Computed values

MgGa₂SiAs₄ (I4̄2m) by DFT (r2SCAN) → E_f -0.4 eV/atom
intermetallic ZrPdAl (P6₃/mmc) by DFT (PBEsol) → E_f -0.7 eV/atom
Ni3Sn-type LaAl₃ by hybrid DFT (HSE06) (remark: doubtful: it includes the strain energy of another functional's geometry) → E_f -0.5 eV/atom; vs experimental value: formation enthalpy = -176 kJ/mol, or -0.456 eV/atom (powder, direct calorimetry)
intermetallic Ag₃Cd (Pm3̄m) by RPA@r²SCAN → E_f -0.1 eV/atom
Mo4AlGeC2 (P-6m2) by DFT (PBEsol) → E_f -0.2 eV/atom
intermetallic Hf₂ZrTa₃Cu₂ (I4mm) by DFT (r2SCAN) → E_f 0.1 eV/atom
ordered In₀.₇₅Ga₀.₂₅Se (R3m) by TPSS (remark: doubtful: it includes the strain energy of another functional's geometry) → E_f -0.5 eV/atom
rubidium magnesium indium fluoride (RbMgInF₄) (I4mm) by rev-vdW-DF2 → E_f -2.8 eV/atom
lithium tin iodide (Li₂SnI₄) (C2/m) by SCAN → E_f -1.1 eV/atom
intermetallic V₅Pb (Cmmm) by optB86b-vdW (remark: doubtful: it includes the strain energy of another functional's geometry) → E_f 0.2 eV/atom
lanthanum nickel oxide (La₄Ni₃O₈) (I4/mmm) by DFT-LDA (remark: doubtful: it includes the strain energy of another functional's geometry) → E_f -2.8 eV/atom
intermetallic IrAgIn₂ (Pmmm) by hybrid DFT (HSE06) (remark: doubtful: it includes the strain energy of another functional's geometry) → E_f -0.1 eV/atom
intermetallic MoW₅ (C2/m) by PET-OMat-S (machine-learned potential) → E_f 0.0 eV/atom
niobium zirconium titanium nitride (NbZr₂TiN₄) (Pmm2) by PET-OMat-S (machine-learned potential) → E_f -1.6 eV/atom
cobalt nitride (Co₂N) (Pnnm) by revTPSS (remark: doubtful: it includes the strain energy of another functional's geometry) → E_f 0.2 eV/atom
intermetallic MnIr₂ (Cmmm) by DFT-LDA (remark: doubtful) → E_f -0.1 eV/atom